DFT results

* K4H2ClBr (P2/m, No. 10), P = 6 GPa: DFT (PBEsol) theoretical energy gap 4.0 eV
* LuSc3S3O4 (Amm2): HSE06 hybrid DFT theoretical energy gap 2.7 eV
* Sr3PtO4 (I4/mmm), on the lattice of Ba3PtO4: DFT (PBEsol) theoretical energy gap 1.7 eV
* Zn4SeS2Te (Pmm2): rVV10 theoretical energy gap 1.0 eV
* SrPt3Zn2 (P6/mmm): r2SCAN+rVV10 theoretical energy gap 0.0 eV
* TiS (P-6m2, No. 187): optB88-vdW theoretical energy gap 0.0 eV
* Zr2TiRh (P4/mmm, No. 123): HSE06 hybrid DFT theoretical energy gap 0.0 eV
* Cu2HgSiSTe2Se (Cm, No. 8), [001]–[010] shear strain: +3.6%: r2SCAN+D4 theoretical energy gap 0.3 eV
* TiPtCu (P4/nmm, No. 129): HISS theoretical energy gap 0.0 eV
* Nb6RuAlC4 (P-6m2, No. 187): HSE06 hybrid DFT theoretical energy gap 0.0 eV
* MoP (P6_3/mmc, No. 194): HSE12s theoretical energy gap 0.0 eV [lab value: MoP (P-6m2): band gap = 0 eV (a metal, no gap)]
* Al3P2As (P3m1, No. 156), uniaxial [1-100] strain of +1.5%: TASK theoretical energy gap 2.2 eV
* KNa2Sb (Fm-3m, No. 225), (001) biaxial strain, ε = +0.8%: GW (G₀W₀@PBE) theoretical energy gap 1.5 eV [lab value: unstrained KNa2Sb (Fm-3m): band gap = 1.0 eV]
* WOCl4 (I4, No. 79), (001) biaxial strain, ε = -1%: DFT-LDA theoretical energy gap 1.8 eV
* In2GaP2Sb (P3m1, No. 156): HSE06 hybrid DFT theoretical energy gap 0.0 eV
* Y2ScInN4 (I4/mmm, No. 139), P = 9 GPa: TASK theoretical energy gap 1.7 eV